First-principles data

[PBE] Ge3S2Te [P-3m1]: C33 = 96.38 GPa, C44 = 59.31 GPa, Poisson's ratio (Voigt–Reuss–Hill average) = 0.196, longitudinal wave speed c_L in a polycrystal = 4.777 km s⁻¹, transverse sound velocity v_t of the polycrystalline aggregate = 2.936 km s⁻¹, θ_D from the mean sound velocity = 342.7 K
[LDA] CaZnO2 [P3m1]: C33 = 133.6 GPa, C44 = 18.55 GPa, Poisson's ratio (Voigt–Reuss–Hill average) = 0.404, longitudinal wave speed c_L in a polycrystal = 5.834 km s⁻¹, transverse sound velocity v_t of the polycrystalline aggregate = 2.342 km s⁻¹, θ_D from the mean sound velocity = 328.1 K
[PBEsol] AgNiSn [I4/mmm]: C33 = 185.2 GPa, C44 = 48.08 GPa, Poisson's ratio (Voigt–Reuss–Hill average) = 0.357
[r2SCAN] AlIn2N3 [P-3m1]: C33 = 449.9 GPa, C44 = 115.7 GPa, Poisson's ratio (Voigt–Reuss–Hill average) = 0.258, longitudinal wave speed c_L in a polycrystal = 7.077 km s⁻¹, transverse sound velocity v_t of the polycrystalline aggregate = 4.041 km s⁻¹, θ_D from the mean sound velocity = 597.7 K
[vdW-DF-cx] platinum diselenide (PtSe2) [P-3m1], on the lattice of PtS2: C33 = 174.0 GPa, C44 = 107.8 GPa, Poisson's ratio (Voigt–Reuss–Hill average) = 0.344 [expt.: PtSe2 (layered, P-3m1): C33 = 31.8 GPa (film, low-frequency Raman and coherent phonon spectroscopy)]
[PBE] In2GaP3 [P3m1]: C33 = 129.4 GPa, C44 = 31.45 GPa, Poisson's ratio (Voigt–Reuss–Hill average) = 0.265, Vickers hardness predicted by an empirical model = 5.337 GPa, longitudinal wave speed c_L in a polycrystal = 4.999 km s⁻¹, transverse sound velocity v_t of the polycrystalline aggregate = 2.828 km s⁻¹
[PBE] CdZn3Se4 [P3m1]: C33 = 102.2 GPa, C44 = 18.97 GPa
[PBEsol] ordered In0.5Sc0.5N [P3m1]: C33 = 158.1 GPa, C44 = 48.33 GPa
[PBEsol] tungsten mononitride (WN) [P63mc]: C33 = 706.5 GPa, C44 = 59.50 GPa, Poisson's ratio (Voigt–Reuss–Hill average) = 0.390, longitudinal wave speed c_L in a polycrystal = 5.479 km s⁻¹, transverse sound velocity v_t of the polycrystalline aggregate = 2.329 km s⁻¹, θ_D from the mean sound velocity = 346.3 K
[PBE+D4] Se [P3121]: C33 = 100.6 GPa, C44 = 40.57 GPa, Poisson's ratio (Voigt–Reuss–Hill average) = 0.212, longitudinal wave speed c_L in a polycrystal = 3.282 km s⁻¹, transverse sound velocity v_t of the polycrystalline aggregate = 1.984 km s⁻¹, θ_D from the mean sound velocity = 225.4 K [expt.: C33 = 74.1 GPa, C44 = 18.3 GPa (single crystal), Poisson's ratio = 0.27, longitudinal speed of sound = 3350 m/s (293 K), Debye temperature = 151.9 K (hexagonal, from elastic constants, from measured room-temperature elastic constants); Se (amorphous): transverse speed of sound = 0.96 km/s (290 K)]
[LDA] chalcopyrite zinc germanium arsenide: C33 = 111.2 GPa, C44 = 56.06 GPa, Poisson's ratio (Voigt–Reuss–Hill average) = 0.251, longitudinal wave speed c_L in a polycrystal = 4.873 km s⁻¹, transverse sound velocity v_t of the polycrystalline aggregate = 2.809 km s⁻¹, θ_D from the mean sound velocity = 332.6 K [expt.: transverse speed of sound = 2.73 km/s, Debye temperature = 263 K (from elastic constants)]
[r2SCAN] ScAl3O6 [R-3]: C33 = 339.5 GPa, C44 = 86.56 GPa, Poisson's ratio (Voigt–Reuss–Hill average) = 0.241, longitudinal wave speed c_L in a polycrystal = 9.808 km s⁻¹, transverse sound velocity v_t of the polycrystalline aggregate = 5.728 km s⁻¹, θ_D from the mean sound velocity = 884.1 K
[r2SCAN] Ba3ZrTi2O9 [P-3m1]: C33 = 325.0 GPa, C44 = 108.5 GPa
[PBEsol] copper indium oxide (CuInO2) [P63/mmc], on the lattice of CuScO2: C33 = 443.9 GPa, C44 = 2.38 GPa, Poisson's ratio (Voigt–Reuss–Hill average) = 0.441
[PBEsol] Al7P3As2Sb2 [R3m]: C33 = 139.3 GPa, C44 = 32.19 GPa, Poisson's ratio (Voigt–Reuss–Hill average) = 0.273, Vickers hardness predicted by an empirical model = 5.661 GPa, longitudinal wave speed c_L in a polycrystal = 5.938 km s⁻¹, transverse sound velocity v_t of the polycrystalline aggregate = 3.317 km s⁻¹
[r2SCAN+D3(BJ)] lutetia (Lu2O3) [R-3]: C33 = 177.6 GPa, C44 = 65.13 GPa, Poisson's ratio (Voigt–Reuss–Hill average) = 0.263, longitudinal wave speed c_L in a polycrystal = 5.077 km s⁻¹, transverse sound velocity v_t of the polycrystalline aggregate = 2.880 km s⁻¹, θ_D from the mean sound velocity = 393.1 K [expt.: Lu2O3 (Mn2O3 type, Ia-3): Poisson's ratio = 0.287 (polycrystal, 293 K, 96% dense, resonance), longitudinal speed of sound = 5.073 km/s (polycrystal, 293 K, 96% dense, resonance), transverse speed of sound = 2.772 km/s (polycrystal, 293 K, 96% dense, resonance), Debye temperature = 376.1 K (polycrystal, 293 K, from elastic constants, 96% dense)]
[PBEsol] tantalum phosphide (TaP) [P-6m2]: C33 = 447.9 GPa, C44 = 215.5 GPa, Poisson's ratio (Voigt–Reuss–Hill average) = 0.243, longitudinal wave speed c_L in a polycrystal = 5.899 km s⁻¹, transverse sound velocity v_t of the polycrystalline aggregate = 3.436 km s⁻¹, θ_D from the mean sound velocity = 455.1 K
[BLYP+D3(BJ)] anti-La2O3-type Mg3Sb2: C33 = 92.28 GPa, C44 = 21.65 GPa, Poisson's ratio (Voigt–Reuss–Hill average) = 0.293, longitudinal wave speed c_L in a polycrystal = 4.375 km s⁻¹, transverse sound velocity v_t of the polycrystalline aggregate = 2.365 km s⁻¹, θ_D from the mean sound velocity = 268.9 K [expt.: longitudinal speed of sound = 3.794 km/s (polycrystal, resonant ultrasound spectroscopy), transverse speed of sound = 1.984 km/s (polycrystal, resonant ultrasound spectroscopy), Debye temperature = 241 K (single crystal, calorimetric, T^3 term of low-temperature heat capacity)]
[PBE] ordered MgS0.5Se0.5 [P-4m2]: C33 = 62.85 GPa, C44 = 26.02 GPa, Poisson's ratio (Voigt–Reuss–Hill average) = 0.342, longitudinal wave speed c_L in a polycrystal = 5.275 km s⁻¹, transverse sound velocity v_t of the polycrystalline aggregate = 2.588 km s⁻¹, θ_D from the mean sound velocity = 296.3 K
[GFN1-xTB (tight binding)] ordered Ge0.7Si0.3 [R3m]: C33 = 132.5 GPa, C44 = 33.51 GPa
[PBE] ZnSiCl6 [R-3]: C33 = 80.02 GPa, C44 = 14.25 GPa, Poisson's ratio (Voigt–Reuss–Hill average) = 0.287, longitudinal wave speed c_L in a polycrystal = 4.153 km s⁻¹, transverse sound velocity v_t of the polycrystalline aggregate = 2.268 km s⁻¹, θ_D from the mean sound velocity = 270.7 K
[PBE+D3(BJ)] bismuth(III) sulfide (Bi2S3) [R-3m]: C33 = 41.15 GPa, C44 = 23.83 GPa, Poisson's ratio (Voigt–Reuss–Hill average) = 0.238
[rev-vdW-DF2] AlB2-type titanium diboride [P6/mmm]: C33 = 457.3 GPa, C44 = 261.6 GPa, Poisson's ratio (Voigt–Reuss–Hill average) = 0.121, longitudinal wave speed c_L in a polycrystal = 11.53 km s⁻¹, transverse sound velocity v_t of the polycrystalline aggregate = 7.569 km s⁻¹, θ_D from the mean sound velocity = 1209 K [expt.: C33 = 439.3 GPa (single crystal), C44 = 260 GPa (single crystal, dynamic resonance), Poisson's ratio = 0.11 (298 K), longitudinal speed of sound = 11.3 km/s (ceramic, ultrasonic velocity), transverse speed of sound = 7.53 km/s (polycrystal, 293 K, evaluation of measured elastic moduli), Debye temperature = 1024 K]
[optB88-vdW] WNbS2Se2 [P3m1]: C33 = 56.14 GPa, C44 = 10.30 GPa, Poisson's ratio (Voigt–Reuss–Hill average) = 0.264